With mBJ, we obtain for Mg$_3$AlGaO$_6$ (R3m) a hole mass (harmonic mean over directions) of 6.475 m_e.
Calculations on LuGa2AlO6 (R3) with MACE-MPA-0+D3(BJ) (machine-learned potential) yield an elastic constant C44 of 81.29 GPa, a Poisson's ratio (Hill average) of 0.316, a longitudinal speed of sound in a polycrystal of 6.556 km/s, a transverse speed of sound in a polycrystal of 3.403 km/s and an elastic Debye temperature of 520.6 K.
With DFT-LDA, we obtain for PbCdSeTe (R3m) a bulk modulus of 59 GPa.
With DFT (PBEsol), we obtain for CaCd$_2$P$_2$ (P-3m1) (+0.8% axial strain in the [11-20] direction) a theoretical band gap of 0.86 eV. When unstrained CaCd2P2 (P-3m1) is measured, the band gap is 1.58 eV (powder, photoluminescence).
With DFT (PBE), we obtain for 2H-SiC (P63mc) (+0.8% biaxial strain in the (10-10) plane) a mean electron mass of 0.36 m_e. In experiments on unstrained SiC (α, wurtzite, P63mc), the electron mass is 0.6 m_e.
Calculations on Sc$_2$Ge$_2$Te$_5$ (P-3m1) with DFT-LDA yield an energy of formation of -0.71 eV/atom.
With PBE+U, we obtain for GdLa3AsP7 (Cc) a largest spin moment on one atom of 6.890 μB.
Calculations on PbLaAlO$_4$ (I4mm) with r2SCAN+rVV10 yield an energy of formation of -2.96 eV/atom.
With PET-OMAD-S (machine-learned potential), we obtain for B4AlSb5 (Imm2) a volume of 19.7 Å³/atom.
With optB88-vdW, we obtain for TaNb$_4$N$_5$ (C2/m) a density of states within about 0.2 eV of the Fermi level of 0.401 states/eV per atom.
Calculations on L11 PdPt (R-3m) with DFT (PBEsol) yield a volume of 14.7 Å³/atom.
With DFT (PBE), we obtain for CsRbCl$_2$ (P4/mmm) a mean electron mass of 0.39 m_e.
With PBE+D4, we obtain for InGaSeTe (R3m) (remark: doubtful: the gap is so narrow that the bands may be inverted) a hole mass (harmonic mean over directions) of 0.086 m_e.
With DFT-LDA, we obtain for α-boron (R-3m) (-0.8% equibiaxial strain in (10-10)) a mean electron mass of 2.05 m_e. Experiment gives unstrained B (β-rhombohedral, R-3m) an electron mass of 4.5 m_e.
Calculations on yttrium niobate (Cmmm) (pressure: 12 GPa) with DFT-LDA yield a theoretical smallest direct gap of 2.532 eV. In experiments on YNbO4 (monoclinic fergusonite, C2/c) at ambient pressure, the band gap is 4.55 eV (powder, UV-vis diffuse reflectance).
With SevenNet-0 (machine-learned potential), we obtain for beta-TaNO (P2$_1$/c) a volume of 10.9 Å³/atom. In the lab, TaNO (P21/c) shows a volume of 10.66 Å³/atom (diffraction).
Calculations on ScMn2AlAs (I4mm) (spins ferromagnetic) with DFT (PBEsol) yield an energy of formation of -0.39 eV/atom.
With GFN1-xTB (tight binding), we obtain for SnGe11 (P3m1) a theoretical band gap of 0.00 eV.
With r2SCAN meta-GGA, we obtain for Sc$_2$GaN$_3$ (Immm) (remark: doubtful: it includes the strain energy of another functional's geometry) an energy of formation of -1.49 eV/atom.
With DFT (PBE), we obtain for LuNi$_2$In$_4$ (Pnma) a lattice constant a of 17.97 Å, a lattice constant b of 4.299 Å and a lattice constant c of 7.171 Å.
Calculations on MnFeAuAl (F-43m) (cell parameters taken from MnFeNiAl) with HSE06 hybrid DFT yield a largest spin moment on one atom of 3.489 μB.
Calculations on Hf2Ti5N7 (Immm) (-3.6% biaxial strain in the (001) plane) with GFN1-xTB (tight binding) yield a volume of 9.2 Å³/atom.
Calculations on Sn2Si4C3Ge3 (P3m1) with rev-vdW-DF2 yield a lattice constant a of 3.138 Å, a lattice constant c of 23.48 Å, a density of 5.009 g/cm³, a mean distance to the nearest neighbour of 2.182 Å, a shortest distance from C to its first shell of neighbours of 1.870 Å and a longest distance from C to its first shell of neighbours of 1.926 Å.
Calculations on NbW$_2$IrO$_8$ (Cmmm) with DFT (PBE) yield an energy of formation of -1.81 eV/atom.
Calculations on Co-monticellite (CaCoSiO$_4$) with r2SCAN meta-GGA yield a net moment of 0.43 μB/atom.
With DFT-LDA, we obtain for ZrTiSiGe (Pm) (pressure: 3 GPa) a longest distance from Si to its first shell of neighbours of 2.886 Å and a change in volume of -1.889 %.
With LAK, we obtain for PbSiGe$_2$ (R3m) (+1.6% axial strain in the [0001] direction) a density of states within about 0.2 eV of the Fermi level of 0.125 states/eV per atom.
Calculations on Mg$_5$Zn$_2$O$_7$ (R-3m) with DFT (PBEsol) yield a lattice constant a of 2.994 Å, a lattice constant c of 51.15 Å, a density of 4.571 g/cm³, a mean distance to the nearest neighbour of 2.107 Å, a shortest distance from Mg to its first shell of neighbours of 2.095 Å and a longest distance from Mg to its first shell of neighbours of 2.112 Å.
Calculations on Ag$_7$In$_3$ (P3m1) (-2.25% biaxial strain parallel to (0001), zero out-of-plane strain) with DFT-LDA (remark: doubtful) yield an energy relative to the unstrained cell of 15.04 meV/atom.
Calculations on WMoSe4 (C2/m) (-1.5% uniaxial strain along [010]) with GFN1-xTB (tight binding) yield a theoretical smallest direct gap of 1.415 eV. In experiments on unstrained WMoSe4 (alloy, P63/mmc), the smallest direct gap is 1.6 eV (80 K, reflectance).
Calculations on Ruddlesden-Popper Sr2SnO4 (I4/mmm) (+0.5% biaxial strain in the (001) plane) with DFT (PBEsol) yield a lattice constant a of 4.084 Å, a lattice constant c of 12.52 Å, a density of 5.695 g/cm³, a mean distance to the nearest neighbour of 2.142 Å, a shortest distance from Sr to its first shell of neighbours of 2.377 Å and a longest distance from Sr to its first shell of neighbours of 2.377 Å. In the lab, unstrained Sr2SnO4 (K2NiF4 type, I4/mmm) shows a = 4.052, c = 12.58 Å.
With DFT (PBE), we obtain for Nb$_5$CrRu$_{10}$C$_4$ (P4/m) a net moment of 0.14 μB/atom.